Calculated properties

Ba3NiO4 (#167), Rb-for-Ba substitution, 1 of 12 replaced | r²SCAN | length of lattice vector a 7.850 angstrom | c-axis length 16.70 angstrom | average distance from the dopant site to its 7 nearest neighbors 2.951 angstrom | relative change in volume per atom 0.720 %
V3Fe (Pm-3n) | r²SCAN | length of lattice vector a 4.615 angstrom
zirconium(IV) selenide (ZrSe2) (#12), Cl-for-Se substitution, 1 of 24 replaced | r2SCAN+D3(BJ) | length of lattice vector a 6.539 angstrom | b-axis lattice constant 3.779 angstrom | c-axis length 6.657 angstrom | average distance from the dopant site to its 3 nearest neighbors 2.731 angstrom | relative change in volume per atom -1.261 %
ZrTiGeSi3 (#20) | r²SCAN | length of lattice vector a 5.006 angstrom | b-axis lattice constant 8.560 angstrom | c-axis length 8.831 angstrom
Nb5Cu4Si4 (I4/m), Ag substituting for Cu, 1 in 12 | r²SCAN | length of lattice vector a 10.21 angstrom | c-axis length 3.607 angstrom | average distance from the dopant site to its 12 nearest neighbors 2.713 angstrom | relative change in volume per atom 1.137 %
BaZn2GaP (#107), Cs-for-Ba substitution, 1 of 5 replaced | r²SCAN | length of lattice vector a 4.554 angstrom | c-axis length 10.22 angstrom | average distance from the dopant site to its 18 nearest neighbors 3.511 angstrom | relative change in volume per atom 1.308 %
Cu3AsS4 (#215) | GGA-PBEsol | length of lattice vector a 5.226 angstrom
Ti2CSi MAX phase | r²SCAN | length of lattice vector a 3.047 angstrom | c-axis length 12.79 angstrom [experiment: a = 3.047, c = 12.804 Å (powder XRD)]
Ge2Si9C (#8) | r²SCAN | length of lattice vector a 6.487 angstrom | b-axis lattice constant 11.25 angstrom | c-axis length 6.489 angstrom
Y3Pd2Si3 (P21/m), Zr substituting for Y (15-fold site), 1 in 12 | r²SCAN | length of lattice vector a 4.251 angstrom | b-axis lattice constant 14.08 angstrom | c-axis length 5.606 angstrom | average distance from the dopant site to its 15 nearest neighbors 3.249 angstrom | relative change in volume per atom -1.200 %
SrMg6Au4 (#187) | r²SCAN | length of lattice vector a 7.843 angstrom | c-axis length 4.353 angstrom
Hf2MoPtSi2 (#31), vanadium-for-Hf substitution (9-fold site), 1 of 8 replaced | r²SCAN (remark: doubtful: the cells may differ in a second way, such as a distortion that only some of them made, so their differences needn't come from the stated change) | length of lattice vector a 3.727 angstrom | b-axis lattice constant 6.693 angstrom | c-axis length 7.750 angstrom | average distance from the dopant site to its 9 nearest neighbors 2.778 angstrom
B4 magnesium selenide, Bi-for-Mg substitution, 1 of 24 replaced | HSE06 | length of lattice vector a 4.251 angstrom | c-axis length 6.867 angstrom | average distance from the dopant site to its 4 nearest neighbors 2.946 angstrom | relative change in volume per atom 1.853 %
Ca2Pd3Zn (R-3m), Sr substituting for Ca, 1 in 8 | r²SCAN | length of lattice vector a 5.622 angstrom | c-axis length 12.39 angstrom | average distance from the dopant site to its 16 nearest neighbors 3.255 angstrom | relative change in volume per atom 1.123 %
hexagonal chromium heminitride, Cu-for-Cr substitution, 1 of 18 replaced | r²SCAN | length of lattice vector a 4.730 angstrom | c-axis length 4.419 angstrom | average distance from the dopant site to its 3 nearest neighbors 2.050 angstrom | relative change in volume per atom 0.361 %
Au12CuIn3 (P4/mmm), Pb substituting for In (site 1 of 2), 1 in 6 | r²SCAN | length of lattice vector a 4.193 angstrom | c-axis length 16.45 angstrom | average distance from the dopant site to its 12 nearest neighbors 3.034 angstrom | relative change in volume per atom 1.375 %
rhombohedral perovskite potassium metaniobate, Y-for-Nb substitution, 1 of 7 replaced | r²SCAN | length of lattice vector a 5.761 angstrom | c-axis length 7.077 angstrom | average distance from the dopant site to its 6 nearest neighbors 2.217 angstrom | relative change in volume per atom 4.225 %
PbPdF4 (#140), Fe-for-Pd substitution, 1 of 4 replaced | r²SCAN | length of lattice vector a 5.872 angstrom | c-axis length 10.83 angstrom | average distance from the dopant site to its 4 nearest neighbors 1.955 angstrom | relative change in volume per atom -0.404 %
Sr3CaO4 (#65), Ba-for-Ca substitution, 1 of 4 replaced | HSE06 | length of lattice vector a 7.239 angstrom | b-axis lattice constant 10.24 angstrom | c-axis length 3.616 angstrom | average distance from the dopant site to its 6 nearest neighbors 2.657 angstrom | relative change in volume per atom 2.803 %
ZrRhAl2 (#123), Ga-for-Al substitution, 1 of 16 replaced | r²SCAN | length of lattice vector a 3.017 angstrom | c-axis length 7.064 angstrom | average distance from the dopant site to its 4 nearest neighbors 2.623 angstrom | relative change in volume per atom -0.055 %
Hf4GaGeC2 (#187), Si-for-C substitution, 1 of 8 replaced | r²SCAN | length of lattice vector a 3.337 angstrom | c-axis length 13.68 angstrom | average distance from the dopant site to its 6 nearest neighbors 2.450 angstrom | relative change in volume per atom 2.987 %
MgLu2Ge2 (P4/mbm) | r²SCAN | length of lattice vector a 7.108 angstrom | c-axis length 4.131 angstrom | ρ_calc 8.268 g/cm³ | mean distance to the closest neighbouring atom 2.711 angstrom | shortest interatomic contact 2.502 angstrom
Sr3LaIn4 (P4/mmm) | r²SCAN | length of lattice vector a 4.000 angstrom | c-axis length 16.39 angstrom | ρ_calc 5.453 g/cm³ | mean distance to the closest neighbouring atom 3.478 angstrom | average nearest-neighbor distance around Sr (CN = 8) 3.514 angstrom
Ag2SnAsSe4 (#1) | r²SCAN | length of lattice vector a 4.142 angstrom | b-axis lattice constant 6.867 angstrom | c-axis length 6.966 angstrom
Sc5Al3N8 (P2/m), Hg substituting for Al (site 1 of 2), 1 in 6 | r²SCAN | length of lattice vector a 6.139 angstrom | b-axis lattice constant 3.096 angstrom | c-axis length 8.926 angstrom | average distance from the dopant site to its 6 nearest neighbors 2.320 angstrom | relative change in volume per atom 3.431 %
Rb5CuSb2 (R-3m), Ba substituting for Rb (next to 8 Rb and 6 Sb), 1 in 20 | GGA-PBEsol | length of lattice vector a 6.143 angstrom | c-axis length 28.52 angstrom | average distance from the dopant site to its 14 nearest neighbors 4.082 angstrom | relative change in volume per atom 0.729 %
NaZr2VF11 (#12) | r²SCAN | length of lattice vector a 9.180 angstrom | b-axis lattice constant 6.753 angstrom | c-axis length 7.802 angstrom
SrPtH4 (Immm), Ag substituting for Pt, 1 in 6 | r²SCAN | length of lattice vector a 4.253 angstrom | b-axis lattice constant 4.965 angstrom | c-axis length 7.043 angstrom | average distance from the dopant site to its 4 nearest neighbors 1.684 angstrom | relative change in volume per atom 0.504 %
Mn3CoP4 (#6) | GGA-PBEsol | length of lattice vector a 5.203 angstrom | b-axis lattice constant 2.941 angstrom | c-axis length 5.782 angstrom | ρ_calc 6.525 g/cm³ | mean distance to the closest neighbouring atom 2.229 angstrom | average nearest-neighbor distance around Co (CN = 6) 2.272 angstrom
MgCd2Te3 (Cm) | r²SCAN | length of lattice vector a 17.10 angstrom | b-axis lattice constant 4.616 angstrom | c-axis length 10.97 angstrom
Na2LiScCl6 (#146), Cd-for-Na substitution (site 2 of 2), 1 of 6 replaced | r²SCAN | length of lattice vector a 6.760 angstrom | c-axis length 17.64 angstrom | average distance from the dopant site to its 6 nearest neighbors 2.958 angstrom | relative change in volume per atom 1.086 %
AuPb3 (I-42m) | GGA-PBEsol | length of lattice vector a 11.98 angstrom | c-axis length 5.916 angstrom | ρ_calc 12.81 g/cm³ | mean distance to the closest neighbouring atom 3.002 angstrom | shortest interatomic contact 2.989 angstrom [experiment: a = 11.959, c = 5.877 Å (diffraction), density = 12.8 g/cm³ (tetragonal)]